Calculated properties

r²SCAN gives the (10-10) surface of LaScNiP2 (P63mc) (13.8 Å film) a vacuum work function of 3.17 eV.
rVV10 predicts that As(Se) (site 2 of 3) in WMoSe3Te (P-6m2, No. 187) (1 of 18 replaced) (remark: doubtful) has a net spin magnetic moment per cell of 0.232 Bohr magnetons and a largest single-site spin moment (m_max) of 0.037 Bohr magnetons.
PBE0 predicts that Al4AsSb3 (P3m1, No. 156) has a calculated largest energy gap near the Fermi level of 1.735 eV and a calculated HOMO-LUMO gap of 1.735 eV.
DD-r²SCANH predicts that β-silicon nitride has a calculated largest energy gap near the Fermi level of 6.863 eV and a calculated HOMO-LUMO gap of 6.863 eV. When Si3N4 (amorphous) is measured, the band gap is 5.0 eV (298 K).
GGA-PBEsol predicts that Nb(Zr) in Zr4NiCu (I422, No. 97) (1 of 16 replaced) has a N(E) within ~0.4 eV of E_F of 1.136 states/eV per atom.
rev-vdW-DF2 gives germanium selenide (Amm2, No. 38) an atomic volume of 24.0 Å³ per atom. As measured, GeSe (Pnma) has a volume of 22.57 Å³/atom (diffraction).
HSE06+D3(BJ) gives Sc(Hf) (10-fold site) in Hf3Te2 (I4/mmm, No. 139) (1 of 15 replaced) a N(E) within ~0.4 eV of E_F of 0.384 states/eV per atom.
GGA-PBEsol gives NbPd (101) (P4/mmm, No. 123) (thickness t = 13.8 Å) an E_surf of 2.23 J/m².